How well do first-principles methods describe Na3InP2 (P21/c)?

Band gap: experiment: 1.37 eV (powder, UV-Vis reflectance) | calculated: DFT (r2SCAN) 1.19 eV
Volume: experiment: 22.15 Å³/atom (diffraction) | calculated: DFT (r2SCAN) 21.94 Å³/atom